crystal	space group	system	theory	remark	highest zone-center phonon [cm-1]	lab value
MnGa2Se4	I-4	-1.2% biaxial strain in the (001) plane	GGA-PBEsol	without LO-TO splitting	249	unstrained MnGa2Se4 (I-4): highest zone-centre phonon = 255.3 cm⁻¹ (single crystal, 295 K, polarised Raman)
MgO2	#63	-	MACE-MPA-0+D3(BJ) (machine-learned potential)	without LO-TO splitting	870	-
SnHgSe2	#160	-	r2SCAN+rVV10	without LO-TO splitting	200	-
ordered Si0.5Ge0.5Cl2	#31	-	PET-OMat-S+D3(BJ) (machine-learned potential)	without LO-TO splitting	590	-
Ca2AuN	#166	-	GGA-PBEsol	without LO-TO splitting	408	-
Ca3N2	P-3m1	-	AM05	without LO-TO splitting	409	-
BaHfBi2	R-3m	+1% biaxial strain in the (0001) plane	HSE	without LO-TO splitting	125	-
Pb3PO4F3	#1	-	SevenNet-0 (machine-learned potential)	without LO-TO splitting	980	-
Cu3PO4	#164	-	rVV10	without LO-TO splitting	961	-
Fr2RbK3H6	Cm	-	GGA-PBEsol	without LO-TO splitting	746	-
ordered In0.25Ga0.75Te0.75S0.25	#156	biaxial ε∥ = -1%, (0001) plane	rVV10	without LO-TO splitting	272	-
GaPO4	#63	in the unit cell of GaVO4	r²SCAN	without LO-TO splitting	1073	-
YAuO2	#166	-	DFT-LDA	without LO-TO splitting	677	-
InAl3P2Sb2	Cm	-	r²SCAN	without LO-TO splitting	390	-
Bi2Sb4O8Se	#2	in the unit cell of Bi2Sb4O8S	GGA-PBEsol	without LO-TO splitting	653	-
Al3PAsSb	#156	-	r²SCAN	without LO-TO splitting	423	-
RuIn3	#136	-	GGA-PBEsol	without LO-TO splitting	249	-
CdZn4Te5	R3m	-	PET-OMAD-S (machine-learned potential)	without LO-TO splitting	198	-
Zn2Si	#225	-	HSE12s	without LO-TO splitting	230	-
CaLaSe2	#123	-	GGA-PBEsol	without LO-TO splitting	195	-
Li2BeSnSe4	I-4	-	GGA-PBEsol	without LO-TO splitting	484	-
Na2BaSiTe4	#121	in the unit cell of Na2BaSiSe4	GGA-PBEsol	without LO-TO splitting	387	-
B33 NiTi	#63	(001)-plane biaxial strain: -1.5%, cell clamped out of plane	r²SCAN	without LO-TO splitting	274	-
ordered W0.5Mo0.5Pt2	#123	under uniaxial strain of +0.8% in the [001] direction	EAM (force field)	without LO-TO splitting	181	-